Computed values

- magnesium monosulfide (MgS) (P6_3mc): r2SCAN+D3(BJ)-ATM (remark: without LO-TO splitting) top zone-centre optical mode 408 1/cm [observed: MgS (Fm-3m): highest zone-centre phonon = 240 cm⁻¹ (infrared spectroscopy)]
- zinc germanium dinitride (ZnGeN2) (P3m1), at the lattice parameters of ZnSiN2: PBE (remark: without LO-TO splitting) top zone-centre optical mode 832 1/cm [observed: unstrained ZnGeN2 (Pna21): highest zone-centre phonon = 785.9 cm⁻¹ (single crystal, polarized micro-Raman)]
- hcp cobalt metal (P6_3/mmc), under biaxial strain of -1.2% in the (0001) plane: PET-OMat-S (machine-learned potential) (remark: without LO-TO splitting) top zone-centre optical mode 268 1/cm
- GeSi3 (P-4m2), +1.2% biaxial strain in the (100) plane: GFN1-xTB (tight binding) (remark: without LO-TO splitting) top zone-centre optical mode 428 1/cm [observed: Si0.75Ge0.25 (diamond-type random alloy, Fd-3m): highest zone-centre phonon = 502 cm⁻¹ (film, 300 K, Raman scattering)]